Computed values

Crystal & Space group & System & Theory & Magnetic moment [μ_B/atom] & expt. \\
\hline
VWZr$_{2}$O$_{8}$ & Cmmm & (001)-plane biaxial strain: -0.5% & HSE & 0.25 & - \\
L10 FePt & P4/mmm & -0.8% biaxial strain in the (001) plane & r²SCAN & 1.75 & unstrained FePt (P4/mmm): net moment 1.7 μB/atom \\